N12 run on orthorhombic ordered InP0.5As0.5 (space group Pmm2) finished: calculated widest gap near the Fermi level = 0.203 eV, calculated gap between filled and empty levels = 0.203 eV
DFT-PBEsol run on tetragonal CsPb2F5 (space group I4/mmm), O_i[0] center, 32-atom host supercell finished: calculated widest gap near the Fermi level = 1.787 eV, calculated gap between filled and empty levels = 1.787 eV
DSH run on monoclinic ordered Cs0.5K1.5AuSb (space group Pm), V_Cs[0] center, 32-atom host supercell finished: calculated widest gap near the Fermi level = 1.109 eV, net spin moment of the cell = 1 μB, largest spin moment on one atom = 0.098 μB
DFT-HSE06 run on Na2AcSbTe4 (space group P2/m), Se substituting for Te (next to 1 Ac, 3 Na and 2 Sb), 1 in 16 finished: calculated widest gap near the Fermi level = 1.237 eV, calculated gap between filled and empty levels = 1.237 eV
DFT-HSE06 run on hexagonal Gd2O3 (space group P-3m1), Zr substituting for Gd, 1 in 12 finished: calculated widest gap near the Fermi level = 5.103 eV, calculated gap between filled and empty levels = 0.000 eV [measured: undoped Gd2O3 (bixbyite, Ia-3): band gap 5.3 eV]
RS-DDH run on zircon gadolinium orthovanadate, Bi_V center, 1 of 6 replaced finished: calculated widest gap near the Fermi level = 4.063 eV, calculated gap between filled and empty levels = 4.063 eV, net spin moment of the cell = 42 μB, largest spin moment on one atom = 6.947 μB
DFT-PBEsol run on rhombohedral tetraaluminium tricarbide, Li_Al center (site 2 of 2), 1 of 16 replaced finished: calculated widest gap near the Fermi level = 1.688 eV, calculated gap between filled and empty levels = 0.000 eV [measured: undoped Al4C3 (R-3m): band gap 3.0 eV (approximate value)]
DFT-HSE06 run on orthorhombic Ga2AlSb3 (space group Pmm2), Mg_Ga center (site 2 of 3), doped with 6.25% magnesium finished: calculated widest gap near the Fermi level = 0.924 eV, calculated gap between filled and empty levels = 0.000 eV
DFT-HSE06 run on hexagonal MgZn2S3 (space group P63mc), Cl_S center (next to 3 Mg and 1 Zn), doped with 4.17% chlorine finished: calculated widest gap near the Fermi level = 3.334 eV, calculated gap between filled and empty levels = 0.000 eV
DD-r2SCANH run on cubic MgInCl3 (space group Pm-3m), Br_Cl center, 1 of 24 replaced (remark: doubtful: the cell's symmetry or starting geometry may have kept it from a lower structure) finished: calculated widest gap near the Fermi level = 5.255 eV, calculated gap between filled and empty levels = 5.255 eV
DFT-r2SCAN run on monoclinic Ba3MoO6 (space group C2/m) finished: calculated widest gap near the Fermi level = 2.355 eV, calculated gap between filled and empty levels = 2.355 eV
HISS run on ordered BiSbS1.5Se1.5, sheet finished: calculated widest gap near the Fermi level = 1.806 eV, calculated gap between filled and empty levels = 1.806 eV
DFT-HSE06 run on davemaoite (monocalcium silicate) (space group Pm-3m), Ir_Si center, 1 of 7 replaced finished: calculated widest gap near the Fermi level = 2.774 eV, calculated gap between filled and empty levels = 1.424 eV, net spin moment of the cell = 1 μB, largest spin moment on one atom = 0.633 μB
DFT-HSE06 run on orthorhombic NaLaC2O6 (space group Pmc21), Si_C center (site 1 of 2), 1 of 8 replaced (remark: doubtful: the cell isn't fully relaxed) finished: calculated widest gap near the Fermi level = 6.415 eV, calculated gap between filled and empty levels = 6.415 eV
EV93 run on InAl2AsSb2 (space group Imm2) finished: calculated widest gap near the Fermi level = 1.165 eV, calculated gap between filled and empty levels = 1.165 eV
HISS+SOC run on tetragonal CaPdBN (space group P4/nmm), Ba_Ca center, 1 of 16 replaced finished: calculated widest gap near the Fermi level = 0.365 eV, calculated gap between filled and empty levels = 0.365 eV
PBE0 run on triclinic Ge2Bi2Te5 (space group P1) finished: calculated widest gap near the Fermi level = 1.222 eV, calculated gap between filled and empty levels = 1.222 eV
HSE06+D3(BJ) run on trigonal Hf3Sn2S2Se8 (space group P-3m1), Pb_Sn center, 1 of 6 replaced (remark: doubtful) finished: calculated widest gap near the Fermi level = 0.542 eV
DFT-PBEsol run on monoclinic Pb7S5SeTe (space group Cm), V_S[0] center (site 3 of 5), 42-atom host supercell (remark: doubtful: it relaxed to a cell whose proportions differ from the given one's by over 8%) finished: calculated widest gap near the Fermi level = 0.218 eV, calculated gap between filled and empty levels = 0.218 eV
r2SCANh run on orthorhombic BaGa4O7 (space group Pmn21), Zn_Ga center (site 2 of 2), 1 of 16 replaced (remark: doubtful: the cell isn't fully relaxed) finished: calculated widest gap near the Fermi level = 3.344 eV, calculated gap between filled and empty levels = 0.952 eV, net spin moment of the cell = 1 μB, largest spin moment on one atom = 0.431 μB
GW (G0W0 from r2SCAN) run on monoclinic ordered GeSe0.75Te0.25 (space group Pm), Se_Te[0] center, 32-atom host supercell finished: calculated widest gap near the Fermi level = 1.169 eV, calculated gap between filled and empty levels = 1.169 eV
DD-RSH-CAM run on orthorhombic CaAg2GeF8 (space group Cmmm) finished: calculated widest gap near the Fermi level = 7.524 eV, calculated gap between filled and empty levels = 7.524 eV
DFT-HSE06 run on monoclinic RbAuCl4 (rubidium tetrachloroaurate(III)) (space group C2/c), V_Cl[0] center (2-fold site), 36-atom host supercell finished: calculated widest gap near the Fermi level = 1.938 eV, calculated gap between filled and empty levels = 1.938 eV, net spin moment of the cell = 1 μB, largest spin moment on one atom = 0.377 μB [measured: undoped RbAuCl4 (layered ABX4 type, monoclinic, C2/c): optical gap 2.37 eV (powder absorption spectroscopy)]
rev-vdW-DF2 run on Hf2ZrSn2Se10 (space group P-3m1), S substituting for Se (site 5 of 5), 1 in 30 finished: calculated widest gap near the Fermi level = 0.346 eV, calculated gap between filled and empty levels = 0.346 eV
DFT-HSE06 run on PbCd5S3Te3 (space group Cm) finished: calculated widest gap near the Fermi level = 1.677 eV, calculated gap between filled and empty levels = 1.677 eV
DFT-PBEsol run on LuGaB2O5N (space group P1), far pair (remark: doubtful) finished: calculated widest gap near the Fermi level = 3.389 eV
DFT-HSE06 run on stannite-type Cu2HgSnSe4, S_Se center, 1 of 16 replaced finished: calculated widest gap near the Fermi level = 0.392 eV, calculated gap between filled and empty levels = 0.392 eV [measured: undoped Cu2HgSnSe4 (tetragonal, I-42m): band gap 0.17 eV]
HISS run on triclinic Cu3Nb2O8 (space group P-1), Ru_Cu center (site 1 of 2), 1 of 6 replaced (remark: not the ground state; doubtful: the cell isn't fully relaxed) finished: calculated widest gap near the Fermi level = 1.715 eV, calculated gap between filled and empty levels = 1.715 eV, net spin moment of the cell = 5 μB, largest spin moment on one atom = 1.358 μB [measured: Cu3Nb2O8 (P-1): band gap 2.5 eV (film, 145 nm, 295 K, UV-vis absorption edge)]
DFT-HSE06 run on monoclinic TaNbO5 (space group C2), V_O[0] center (site 1 of 6), 28-atom host supercell finished: calculated widest gap near the Fermi level = 3.041 eV, calculated gap between filled and empty levels = 1.045 eV
r2SCAN+D3(BJ) run on Cd6S2SeTe3 (space group P3m1) finished: calculated widest gap near the Fermi level = 0.553 eV, calculated gap between filled and empty levels = 0.553 eV
DFT-r2SCAN run on rhombohedral Zn2CrAl3O8 (space group R-3m), Co_Cr center, 1 of 4 replaced (remark: doubtful: the run may have ended in a false, metastable or unconverged electronic or spin state) finished: calculated widest gap near the Fermi level = 2.160 eV, calculated gap between filled and empty levels = 0.238 eV
DFT-HSE06 run on CdHg2Te3 (space group Pmm2) finished: calculated widest gap near the Fermi level = 0.417 eV, calculated gap between filled and empty levels = 0.417 eV